- Hf2Ta3VC6 (P3m1): r2SCAN meta-GGA DOS within ~0.4 eV of EF 0.291 states/eV per atom
- VPtGe (P21/m), +4.5% biaxial strain in the (100) plane: HSE06 hybrid DFT DOS within ~0.2 eV of EF 0.396 states/eV per atom, E_strained − E_unstrained 44.88 meV per atom, average in-plane stress (tensile positive) 9.733 GPa
- rock salt BaO (Fm3̄m): HSE06 hybrid DFT calculated smallest valence-to-conduction band gap at the same k-point 3.323 eV; vs experimental value: smallest direct gap = 3.98 eV (NaCl type, single crystal, 2 K, direct gap at X point)
- monoclinic AlGa₃P₂Bi₂ (C2): PBEsol+D3(BJ) enthalpy of mixing ΔH_mix from the I4̄2d end members Al₂PBi and Ga₂PBi 2.158 meV per atom
- scheelite-type CaMoO4 (I41/a), +2% biaxial strain in the (001) plane: r2SCAN meta-GGA V/N 13.3 Å³/atom; vs experimental value: unstrained CaMoO4 (I41/a): volume = 12.98 Å³/atom (diffraction)
- CdHgSe2 (Cm), -1.5% biaxial strain in the (001) plane: Stillinger-Weber (force field) (remark: without LO-TO splitting) top zone-centre optical mode 249 cm^-1
- CuHg2GaTe3S (Cm): HSEsol calculated bandgap energy 0.64 eV
- orthorhombic WSc₂N₄ (Fddd): MS-B86bl V/N 13.3 Å³/atom
- trigonal Sn₂Ca (P3̄m1), ε_[112̄0] = +3%, uniaxial: optPBE-vdW lowest optical phonon frequency at Γ (imaginary shown as negative) 122.8 cm^-1
- tetragonal AlZn₂Nb (P4/mmm): r2SCAN meta-GGA ρλ figure of merit for basal-plane transport 17.89 10⁻¹⁶ Ω m², (ρλ)_c 18.11 10⁻¹⁶ Ω m²
- tetragonal Au₃RhMn₄ (I4/mmm): SevenNet-0 (machine-learned potential) (remark: not the ground state) c44 48.60 GPa, isotropic Poisson ratio (VRH) 0.431, longitudinal sound velocity vl (polycrystalline) 3.546 km s⁻¹, transverse acoustic velocity vT in polycrystalline form 1.233 km s⁻¹, Debye temperature from elastic constants 165.2 K
- tetragonal Mg₄BeSe₅ (I4̄), lattice fixed to that of BeCd₄Se₅: HSE06 hybrid DFT calculated bandgap energy 3.40 eV
- tetragonal ordered K₂S₀.₅Se₀.₅ (P4/mmm): mBEEF (remark: doubtful) hole conductivity effective mass (directional harmonic mean) 3.592 mₑ
- LiMgH3 (R3c), +2.25% shear strain between [11-20] and [1-100]: HSE06 hybrid DFT calculated smallest valence-to-conduction band gap at the same k-point 5.434 eV
- rhombohedral VSr₃AsO₈ (R3m): r2SCAN+D3(BJ)-ATM (remark: doubtful) hole conductivity effective mass (directional harmonic mean) 2.293 mₑ
- tetragonal ordered AlP₀.₈As₀.₂ (I4̄m2): GGA-PBEsol (remark: without LO-TO splitting) top zone-centre optical mode 466 cm^-1